orthorhombic WTiSi (space group Pnma)
functional: GGA-PBEsol
ΔE_f: -0.60 eV atom⁻¹

tetragonal ordered AlAs0.5Sb0.5 (space group P-4m2), [110] axis strained uniaxially by -1%
functional: MS2
elastic strain energy: 0.561 meV/atom
stress along the uniaxial loading direction (positive for tension): -0.678 GPa

monoclinic Ca6S5Se (space group C2/m), P = 4 GPa
functional: HSE
theoretical minimum vertical band gap: 3.877 eV

trigonal Cs6OS2 (space group P-3m1)
functional: PBEsol+D3(BJ)
ΔE_f: -1.20 eV atom⁻¹

rock salt zirconium nitride (space group Fm-3m), -1.6% isotropic strain within the (110) plane
functional: r²SCAN
ρ: 7.393 g/cm³
avg. NN distance r_NN: 2.256 angstrom
minimum first-shell distance around N: 2.256 angstrom
longest N bond length in the first coordination shell: 2.289 angstrom
lattice strain perpendicular to the (110) planes: 1.217 %
measured: unstrained ZrN (Fm-3m): density 7.1 g/cm³

tetragonal ordered Hg0.5Cd0.5C2N2S2 (space group I-4), [100] axis strained uniaxially by +1.5%
functional: r²SCAN
ρ: 3.151 g/cm³
avg. NN distance r_NN: 1.476 angstrom
minimum first-shell distance around N: 1.166 angstrom
longest N bond length in the first coordination shell: 1.167 angstrom
mean lateral strain ε_lat: -0.604 %
measured: unstrained Hg0.5Cd0.5C2N2S2 (I-4): density 3.25 g/cm³ (calculated from X-ray cell)

tetragonal Be2CaN2 (space group I4/mcm)
functional: r²SCAN
ρ: 2.718 g/cm³
avg. NN distance r_NN: 1.816 angstrom
cell length a: 5.536 angstrom
c: 6.865 angstrom
mean distance d_avg of the 16 nearest atoms from the Ca site: 2.728 angstrom
measured: a = 5.561, c = 6.88 Å (diffraction)

corundum vanadium sesquioxide (space group R-3c)
functional: GGA-PBEsol
remark: without LO-TO splitting
highest-frequency Γ mode without LO–TO splitting: 633 1/cm

rhombohedral Ag2CuSr3As3 (space group R32), P = 2 GPa
functional: HSE
volume per atom: 23.8 Å^3/atom

tetragonal Mg3Ni2Rh (space group P4/mmm)
functional: MACE-MPA-0 (machine-learned potential)
volume per atom: 14.6 Å^3/atom

tetragonal SnCu2Ag (space group P4mm)
functional: HSE
ΔE_f: 0.06 eV atom⁻¹

cubic calcium fluoride (space group Fm-3m)
functional: r²SCAN
cell length a: 5.439 angstrom
ρ: 3.223 g/cm³
avg. NN distance r_NN: 2.355 angstrom
average bond length from F to its 4 closest atoms: 2.355 angstrom
measured: a = 5.451 Å, density 3.181 g/cm³ (fcc)